We ran GGA-PBEsol on Sr2RuNbO6 (strontium ruthenium niobium oxide) (C2/m, monoclinic) ((001)-plane biaxial strain: -1.6%) and found that its V/N is 12.2 Å3/atom. When copper gallium disulfide (Pmm2, orthorhombic) is calculated with GGA-PBEsol, the V/N is 18.3 Å3/atom. In experiments on CuGaS2 (I-42d), the volume is 18.72 Å³/atom (diffraction). When LiLaTiO4 (lithium lanthanum titanium oxide) (P4/nmm, tetragonal) ((001)-plane biaxial strain: -1.5%) is calculated with PBE+D3(BJ), the V/N is 12.1 Å3/atom. In experiments on unstrained LiLaTiO4 (P4/nmm), the volume is 12.28 Å³/atom (diffraction). We ran GGA-PBE on Pb2HfTiO6 (I4/m) and found that its V/N is 13.3 Å3/atom. We ran GGA-PBEsol on FeBi (Cmcm) (remark: not the ground state) and found that its V/N is 19.3 Å3/atom. We ran r²SCAN on 6H-SiC (P63mc) (started as P63mc) and found that its V/N is 10.3 Å3/atom. Measurements on it find a volume of 10.36 Å³/atom (6-layer polytype, diffraction). We ran PBE+D3(BJ) on W2MoReTe8 (tungsten molybdenum rhenium telluride) (Pm, monoclinic) ((001)-plane biaxial strain: +0.8%) and found that its V/N is 24.7 Å3/atom. When Mo1 Re1 S2 Se2 (P3m1, trigonal) is calculated with LDA, the V/N is 17.8 Å3/atom. When ordered Hf0.25Ti0.75N (Cmmm, orthorhombic) is calculated with r²SCAN, the V/N is 10.1 Å3/atom. When NbWMo2Se8 (niobium tungsten molybdenum selenide) (Imm2, orthorhombic) is calculated with optB88-vdW, the V/N is 21.7 Å3/atom. We ran EAM (force field) on the Co-Pt-Pd compound Co4Pt3Pd (Pmmm, orthorhombic) and found that its V/N is 12.9 Å3/atom. We ran GGA-PBEsol on ordered ZnS0.5Se0.5 (P3m1, trigonal) ((0001)-plane biaxial strain: +1%) and found that its V/N is 21.1 Å3/atom. When Ba2LaNbO6 (Fm-3m) is calculated with BLYP, the V/N is 17.3 Å3/atom. In the lab, Ba2LaNbO6 (C2/m) shows a volume of 15.61 Å³/atom (300 K, diffraction). We ran MACE-MPA-0 (machine-learned potential) on NaLiMn2S4 (sodium lithium manganese sulfide) (Pm, monoclinic) and found that its V/N is 21.9 Å3/atom. When Hf4 N4 O1 S1 (Cm, monoclinic) is calculated with GGA-PBE, the V/N is 20.7 Å3/atom. We ran AM05 on Cr3C2N (P-62m) (remark: doubtful) and found that its V/N is 7.9 Å3/atom. When Tm2CrPtGe2 (thulium chromium platinum germanide) (Pmmn, orthorhombic) is calculated with GGA-PBE, the V/N is 19.2 Å3/atom. We ran GFN1-xTB (tight binding) on ordered Sn0.2Si0.8C (R3m, rhombohedral) ((0001)-plane biaxial strain: -1%) and found that its V/N is 11.5 Å3/atom. We ran SevenNet-0 (machine-learned potential) on LaCu2InO4 (lanthanum copper indium oxide) (C2/m, monoclinic) and found that its V/N is 16.3 Å3/atom. When the Hf-Ta-W-Cr compound HfTa2W2Cr (C2/m, monoclinic) is calculated with PET-OMat-S (machine-learned potential), the V/N is 17.3 Å3/atom. When AlVC2 (aluminum vanadium carbide) (P63mc, hexagonal) is calculated with LDA, the V/N is 11.2 Å3/atom. When ferroelectric LN (-0.8% axial strain in the [0001] direction) is calculated with PET-OMat-S+D3(BJ) (machine-learned potential), the V/N is 10.7 Å3/atom. In the lab, unstrained LiNbO3 (R3c) shows a volume of 10.62 Å³/atom (293 K, diffraction). We ran GGA-PBEsol on Sr2TaSnO6 (P4/mmm) (at 5 GPa) and found that its V/N is 13.2 Å3/atom. When C2 Si1 Ta1 (P-4m2, tetragonal) is calculated with RPBE, the V/N is 12.8 Å3/atom.